Computed values

According to RPBE, chalcopyrite CdGeAs2 [I-42d] has a cell volume per atom of 27.2 Å³/atom. According to revPBE, Ba2TbNbO6 [I4/m] (remark: of the electrons alone, at long wavelengths) has an index of refraction (n) of 2.19 and a birefringence of 0.0173. At the rVV10 level, NaYbS2 [R-3m, No. 166] shows a cell volume per atom of 22.3 Å³/atom. In experiments on it, the volume is 21.68 Å³/atom (293 K, diffraction). At the PBE0 level, montebrasite (LiAl(PO4)(OH)) shows a ΔEf of -2.47 eV per atom. At the r2SCAN0 level, rock salt BaSe [Fm-3m, No. 225] shows a K0 of 40 GPa. When it is measured, the bulk modulus is 36 GPa (rock-salt). At the HSE06 hybrid DFT level, orthorhombic EuMnO3 shows an elastic constant C33 of 257 GPa, an elastic constant C44 of 98.4 GPa and an elastic constant C66 of 89.2 GPa. At the rVV10 level, A15 Ti3Au shows a lattice parameter along the a axis of 5.129 Å. Experimentally, it has a = 5.095 Å (A15). According to B3LYP, Ag2In2GeSe6 [Cc, No. 9] has a cell volume per atom of 29.4 Å³/atom. Experiment gives it a volume of 25.76 Å³/atom (diffraction).